Task: estimate the HSE06+D3(BJ) result for HfSe$_2$ (hafnium diselenide) in #166 (pressurized to 2 GPa).
Answer: calculated minimum direct band gap 2.145 eV
Measurements on HfSe2 (1T, P-3m1) at ambient pressure find a smallest direct gap of 2.02 eV (reflectivity).

Task: estimate the RS-DDH result for LiGeNO in #59.
Answer: calculated minimum direct band gap 3.814 eV

Task: estimate the PBE0 result for ZnCdMg$_2$Te$_4$ in #115 (pressurized to 1.5 GPa).
Answer: calculated minimum direct band gap 3.183 eV

Task: estimate the PBEsol result for ZnCd$_2$STe$_2$ in #119.
Answer: calculated minimum direct band gap 0.586 eV